| formula | space group | case | theory | result | expt. |
|---|---|---|---|---|---|
| KAgF6 | R-3m | - | PET-MAD-S 1.6+D3(BJ) (machine-learned potential) | average volume per atom 14 Å3/atom | - |
| Zr3Cu2NiGa3 | P-62m | - | BEEF-vdW | ΔEf -0.5 eV per atom | - |
| zinc metavanadate | Amm2, #38 | +1% biaxial strain in the (001) plane | PBEsol | average volume per atom 15 Å3/atom | unstrained ZnV2O6 (C2): volume = 11.07 Å³/atom (diffraction) |
| AlSiCN | P3m1, #156 | at 4 GPa | evGW0@r2SCAN | calculated bandgap energy 4.9 eV | - |